First-principles data

## AgAl5S8 (C2)
r²SCAN+rVV10 results
density: 2.81 g/cm³
energy above competing phases: 29 meV/atom
cohesive energy: 4.45 eV/atom
expt.: Ag0.5Al2.5S4 (alloy, spinel, Fd-3m): density 3.26 g/cm³ (X-ray density)

## Na3MgSbSe (P4/nmm)
r²SCAN+rVV10 results
density: 3.02 g/cm³
cohesive energy: 2.72 eV/atom

## ZnBeS<sub>2</sub> (I-42d, No. 122)
DD-RSH-CAM with spin-orbit coupling results
calculated excess of the least direct gap over the band gap by DD-RSH-CAM: 0.00 eV

## niobium oxydiiodide (C2, No. 5)
r²SCAN+rVV10 results
calculated band gap: 1.06 eV
expt.: NbOI2 (C2): optical gap 1.74 eV (nanostructure, 100 nm, optical absorption)

## Li<sub>11</sub>Ta<sub>3</sub>O<sub>12</sub>F<sub>2</sub> (P1, No. 1)
HSE results
calculated band gap: 5.78 eV

## Lu2YPt (Pnma)
r²SCAN results
volume: 26.1 Å³ per atom

## AuZr<sub>5</sub>N<sub>3</sub> (P4/mmm, No. 123)
GGA-PBE results
volume: 15.2 Å³ per atom

## LaZnGa (P63mc)
GGA-PBEsol results
formation energy: -0.55 eV per atom

## TlBiO<sub>2</sub>(NO<sub>3</sub>)<sub>2</sub> (P-1, No. 2)
r²SCAN+rVV10 results
density: 6.44 g/cm³
energy above competing phases: 23 meV/atom
cohesive energy: 3.76 eV/atom

## ThZr<sub>3</sub>Sb (I4/mmm, No. 139), (001) facet
r²SCAN+rVV10 results
work function: 2.53 eV

## ErTcSi (Pnma, No. 62)
r²SCAN results
remark: 4f moments left out
net magnetic moment: 0.00 μB per atom

## Pb<sub>3</sub>Bi (Pm-3m, No. 221), (111) facet
r²SCAN+rVV10 results
surface energy: 0.46 J/m²

## KTa(BO3)2 (R-3)
r²SCAN results
density: 4.47 g/cm³
energy above competing phases: 6 meV/atom
cohesive energy: 6.56 eV/atom

## BaYPt<sub>2</sub> (Pmmn, No. 59), (001) facet
r²SCAN results
surface energy: 0.23 J/m²

## CuI, doped with 10^19 cm⁻³ Li, grown at 150 °C with anion share 0.85
HSE (33% exact exchange) defect energies in mass action results
log10 of the holes per cm³: 20.17
log10 of the solubility per cm³: 20.00
supersaturation: -0.0840 eV

## ZrReGe (P-62m, No. 189)
r²SCAN results
volume: 16.7 Å³ per atom

## LiPt3B (P-62m), (11-20) surface
r²SCAN results
surface energy: 1.41 J/m²

## germanous oxide (Pca2<sub>1</sub>, No. 29)
HSE results
calculated least direct gap: 2.99 eV

## SnAs<sub>2</sub>O<sub>7</sub> (R-3, No. 148)
r²SCAN+rVV10 results
density: 4.19 g/cm³
energy above competing phases: 28 meV/atom
cohesive energy: 4.43 eV/atom

## Si with 3×10¹³ cm⁻³ Ga at +0.32% strain
VASP (PBEsol) results
remark: the next with an even envelope
splitting to the next level: 21.4 meV

## CsCl-type rubidium hydride
HSE results
calculated least direct gap: 4.30 eV
expt.: RbH (Fm-3m): optical gap 4.91 eV (at an unstated temperature, by optical transmission)

## GaSe:Cd (N_Cd = 10^18.5 cm⁻³, T<sub>growth</sub> = 900 °C, anion share = 0.85)
Our DFT code (r²SCAN) results
log10 of the holes per cm³: 17.86
log10 of the compensating charge per cm³: 15.24
log10 of the solubility per cm³: 18.26
supersaturation: 0.0963 eV

## Tl<sub>2</sub>TiF<sub>6</sub> (P-3m1, No. 164)
r²SCAN results
density: 6.53 g/cm³
energy above competing phases: -41 meV/atom
cohesive energy: 4.57 eV/atom

## Ca2AsBr (I41/amd), ion: Ca, by: vacancy, directions: 3
PBEsol (on a learned potential's structures, which DFT didn't relax again where its forces were small, with any size correction from that potential's own relaxations) results
migration barrier for Ca by vacancies in all three directions: 1.51 eV